Simulation summary

At the rev-vdW-DF2 level, GeSb$_{2}$S$_{2}$Te$_{2}$ (space group R3m, #160) shows a unit cell dimension a of 4.092 Å, a unit-cell parameter c of 39.04 Å, a density of 5.590 g/cm^3, an average nearest-neighbor distance of 2.803 Å and an average spacing between adjacent layers of 13.01 Å.
At the PBE+D3 level, a (11$\bar{2}$0) slab of SrZn$_{2}$N$_{2}$ (space group P$\bar{3}$m1, #164) (7.1 Å thick film) shows a calculated direct gap E$_{g}$,dir of 0.352 eV. Experiment gives bulk SrZn2N2 (P-3m1) a band gap of 1.6 eV (powder).
According to DFT (PBE), neutral V$_\text{C}$ in Ge$_{3}$C (space group P2/m, #10) (32-atom supercell, Ge-rich conditions) has an E$_{form}$ of 0.37 eV.
At the DFT (r2SCAN) level, Zn$_{4}$Hg$_{5}$S$_{3}$Te$_{6}$ (space group P1, #1) shows a density of 6.744 g/cm^3, an average nearest-neighbor distance of 2.561 Å, a unit cell dimension a of 7.526 Å, a unit-cell edge length b of 7.528 Å, a unit-cell parameter c of 10.64 Å and a Hg–neighbour distance averaged over the 4 closest atoms of 2.746 Å.
According to vdW-DF-cx, a thin (100)-oriented layer of barium monosilicide (thickness of about 7 Å, with substitution of the outermost Ba by La) has an electron work function of 3.01 eV.
According to DFT (PBEsol), P$_\text{Si}$ in TaSiC$_{2}$ (space group R3m, #160) (site fraction 1/7) has an electronic DOS in a window of about ±0.4 eV centered on the Fermi energy of 0.378 states/eV per atom.
According to DFT (PBE), Sb$_\text{Cd}$ (next to 3 Se and 1 Te) in Cd$_{2}$SeTe (space group R3m, #160) (site fraction 1/14) has an energy of substitution of 2.14 eV.
At the PBE+D3(BJ) level, Si$_{3}$GeC$_{2}$O$_{4}$ (space group C2, #5) shows an ε(0) of 7.2.
According to DFT (r2SCAN), the (111) surface of W (space group Im-3m) (7.4 Å film) has an electron work function of 4.31 eV. Experiment gives it a work function of 4.47 eV ((111) face).
According to DFT (PBEsol), GeTi$_{2}$SnO$_{8}$ (space group R3m, #160) has a density of 2.346 g/cm^3, an average nearest-neighbor distance of 1.775 Å, a unit cell dimension a of 5.911 Å, a unit-cell parameter c of 29.12 Å, a Ti–neighbour distance averaged over the 4 closest atoms of 1.800 Å and a Sn–neighbour distance averaged over the 4 closest atoms of 1.913 Å.
According to DFT (LDA), neutral V$_\text{In}$ (site 2 of 2) in In$_{2}$YAlN$_{4}$ (space group P3m1, #156) (32-atom supercell, +1.5% in-plane biaxial strain, (0001)-oriented in the ordered crystal's frame, pure-element reservoirs) (remark: doubtful: it includes the strain energy of another functional's geometry) has an E$_{form}$ of 6.44 eV.
According to SevenNet-l3i5 (machine-learned potential), MgCdZn$_{2}$O$_{4}$ (space group Pm, #6) has an enthalpy of formation of -1.61 eV per atom.
According to DFT (PBEsol), Si$_\text{Ga}$ (site 2 of 2) in Ga$_{2}$AlN$_{3}$ (space group P3m1, #156) (site fraction 1/8) (remark: doubtful: it includes the strain energy of another functional's geometry) has an energy of substitution of 0.25 eV.
According to DFT (PBEsol), a (110) slab of Ni$_{3}$Cu$_{2}$ (space group I4/mmm, #139) (5.2 Å thick film) has an electron work function of 5.00 eV.
According to DFT (PBEsol), a (11$\bar{2}$0) slab of In$_{3}$PSb$_{2}$ (space group P3m1, #156) (4.5 Å thick film) has a specific surface energy of 0.38 J/m2.
At the DFT (PBE) level, a freestanding sheet of WMoTe$_{4}$ (space group Pmmn, #59) (2-layer slab) shows a conduction band minimum below the vacuum level of 3.07 eV.